{"compound": "Ga5Al3N4P4", "space_group": "R3m", "method": "optB88-vdW", "calculated band gap [eV]": 0.0}
{"compound": "Zn5SeTe4", "space_group": "I-4", "system": "keeping the Zn5STe4 lattice", "method": "GW (G₀W₀@r2SCAN)", "calculated band gap [eV]": 2.5}
{"compound": "HfZr2TiO8", "space_group": "I4/mmm", "method": "TASK", "calculated band gap [eV]": 2.5}
{"compound": "MnCo2Ni9", "space_group": "P4/mmm", "method": "DFT-r2SCAN", "calculated band gap [eV]": 0.0}
{"compound": "CrN", "space_group": "I4/mmm", "system": "uniaxial strain ∥ [100]: -3%", "method": "TASK", "calculated band gap [eV]": 0.0}
{"compound": "MgLa2MnO6", "space_group": "R-3", "method": "rVV10", "calculated band gap [eV]": 1.8}
{"compound": "C10H2Cl2O2S2", "space_group": "P21/c", "system": "at 8 GPa", "method": "rVV10", "calculated band gap [eV]": 0.2}
{"compound": "InGaSSe", "space_group": "R3m", "system": "(0001) in-plane biaxial strain of -1.6%", "method": "HSE06+D3", "calculated band gap [eV]": 1.9}
{"compound": "CsCuBr3", "space_group": "I4/mmm", "system": "+2.4% uniaxial strain along [001], other dimensions held", "experimental value": "unstrained CsCuBr3 (orthorhombic, face-sharing octahedral dimers, C2221): band gap 1.8 eV (powder, 300 K, diffuse reflectance UV-Vis)", "method": "DFT-HSE06", "calculated band gap [eV]": 0.8}
{"compound": "Cd4SeSTe2", "space_group": "Aem2", "method": "DD-RSH-CAM", "calculated band gap [eV]": 1.6}
{"compound": "ZnGa2Se4", "space_group": "Fd-3m", "system": "uniaxial strain ∥ [110]: -3%", "experimental value": "unstrained ZnGa2Se4 (phase not stated): band gap 2.2 eV (298 K, approximate; structure uncertain)", "method": "DFT-r2SCAN", "calculated band gap [eV]": 0.8}
{"compound": "MgIn2SnO6", "space_group": "P-3m1", "method": "SCAN0", "calculated band gap [eV]": 2.5}